Calculated properties

We ran r²SCAN on ScNiB<sub>4</sub> in Pbam, No. 55 and found that its shear modulus is 156 GPa and its Young's modulus is 378 GPa.
We ran r²SCAN+rVV10 on Ba<sub>3</sub>Cd<sub>2</sub>In<sub>3</sub> in Cmcm, No. 63 and found that its shear modulus is 15 GPa and its Young's modulus is 40 GPa.
When MoP4 in C2/c is calculated with PBEsol, the shear modulus is 102 GPa and the Young's modulus is 248 GPa.
In experiments on Cu3Sn (Pmmn), the shear modulus is 46.7 GPa (ultrasonic pulse-echo). In experiments on Cu3Sn (ε), the Young's modulus is 133 GPa. When Cu<sub>3</sub>Sn in P6<sub>3</sub>/mmc, No. 194 is calculated with r²SCAN, the shear modulus is 47 GPa and the Young's modulus is 126 GPa.